Task: estimate the r²SCAN result for Ag$_{2}$GaBO$_{4}$ [P$\bar{1}$, triclinic].
Answer: calculated band-gap energy 1.20 eV

Q: What does r2SCAN+U give for Cu$_{2}$FeAlO$_{4}$ [R$\bar{3}$m, rhombohedral]?
A: The mean atomic volume is 10.7 A^3/atom.

Q: What does r2SCAN+rVV10 give for Mg$_{2}$SnMoSe$_{6}$ [R$\bar{3}$m, rhombohedral] (remark: the magnetic order is undecided)?
A: The magnetic moment per atom is 0.19 μB/atom.

Task: estimate the HSE06 result for MgZn3S4 [P-43m].
Answer: calculated smallest direct gap 3.57 eV
When Zn0.75Mg0.25S (alloy, P63mc) is measured, the band gap is 3.95 eV (film, 300 K, optical transmission).

Q: What does r²SCAN give for Ni4SeS3 [P-6m2]?
A: The site magnetic moment (max.) is 1.23 μ_B and the saturation magnetisation μ_0M_s is 0.00 T.

Task: estimate the r2SCAN+rVV10 result for PdTa$_{2}$O$_{7}$ [P2$_{1}$/c, monoclinic].
Answer: mean atomic volume 11.3 A^3/atom

Q: What does r²SCAN give for Co$_{4}$NiRh [P$\bar{6}$, hexagonal]?
A: The mean atomic volume is 11.3 A^3/atom.

Q: What does r²SCAN give for BaInAlSi [Cmcm, orthorhombic]?
A: The mean atomic volume is 26.4 A^3/atom.

Task: estimate the r2SCAN+rVV10 result for AuGeSe$_{3}$ [P$\bar{1}$, triclinic].
Answer: mean atomic volume 28.2 A^3/atom

Q: What does r²SCAN give for the (110) facet of Au$_{2}$TaSbO$_{6}$ [C2/m, monoclinic]?
A: The ionization energy is 5.73 eV.

Task: estimate the r2SCAN+rVV10 result for SrGePN3 [P21].
Answer: ΔH$_{f}$ -0.87 eV per atom

Task: estimate the r2SCAN+rVV10 result for HfNiAs$_{2}$ [P6$_{3}$/mmc, hexagonal].
Answer: ΔH$_{f}$ -0.68 eV per atom

Task: estimate the r²SCAN result for Zr4Fe4Ge7 [I4/mmm].
Answer: ΔH$_{f}$ -0.51 eV per atom

Q: What does a test of r2SCAN's magnetic order (no splitting calculated) give for Sr2MnN3 [Cmcm] (remark: not an altermagnet)?
A: The mean altermagnetic spin-splitting energy calculated with the HSE06 hybrid functional is 0.000 eV.

Q: What does r²SCAN give for BaTiIrO6 [No. 149] (remark: the magnetic order is undecided)?
A: The magnetic moment per atom is 0.00 μB/atom.

Q: What does r2SCAN+U give for LiNi5CoO8 [Immm]?
A: The site magnetic moment (max.) is 1.65 μ_B, the saturation magnetisation μ_0M_s is 0.00 T and the lowest energy among non-FM spin configurations, referenced to FM is -115 meV per magnetic atom.

Q: What does r2SCAN+U+rVV10 give for Sn$_{3}$VO$_{5}$ [P2$_{1}$/c, monoclinic]?
A: The site magnetic moment (max.) is 1.49 μ_B, the saturation magnetisation μ_0M_s is 0.00 T and the lowest energy among non-FM spin configurations, referenced to FM is -9 meV per magnetic atom.

Task: estimate the r²SCAN result for AuAl$_{5}$Si$_{4}$ [Pmm2, orthorhombic].
Answer: mean atomic volume 18.4 A^3/atom

Q: What does r²SCAN give for MnRuCuAl$_{2}$ [I4mm, tetragonal]?
A: The bulk modulus B is 142 GPa.

Task: estimate the r²SCAN result for Bi2ZrO6 [P312].
Answer: bulk modulus B 129 GPa

Task: estimate the r²SCAN result for K4LiSn2N3 [P212121].
Answer: magnetic moment per atom 0.00 μB/atom

Task: estimate the r²SCAN result for magnesium orthosilicate (Mg$_{2}$SiO$_{4}$) [Cmmm, orthorhombic].
Answer: magnetic moment per atom 0.00 μB/atom

Task: estimate the r²SCAN result for Ir$_{2}$FeGa [P4/mcc, tetragonal].
Answer: magnetic moment per atom 0.00 μB/atom

Task: estimate the r²SCAN result for Ta$_{2}$Au$_{2}$Ge [P1, triclinic].
Answer: mean atomic volume 17.3 A^3/atom